{"formula": "HgCdSe2", "case": "(11-20) film, about 9 Å thick", "xc": "HSE03", "calculated direct gap E_g,dir [eV]": 1.647}
{"formula": "Na3PSe4", "sg": "P-421c", "case": "(001) surface, 11.2 Å film", "xc": "PBE0@PBE", "calculated direct gap E_g,dir [eV]": 3.215}
{"formula": "ordered Mg0.5Zn0.5S0.75Se0.25(11-20) surface", "sg": "P3m1, no. 156", "case": "9.9 Å film", "xc": "r2SCANh", "calculated direct gap E_g,dir [eV]": 3.623}
{"formula": "Bi2OS2", "sg": "P4/nmm, no. 129", "case": "sheet, 2 layers", "xc": "HSE06@PBE", "calculated direct gap E_g,dir [eV]": 1.071, "lab value": "bulk Bi2OS2 (tetragonal layered, CeOBiS2 type, P4/nmm): band gap = 0.99 eV (powder, diffuse reflectance)"}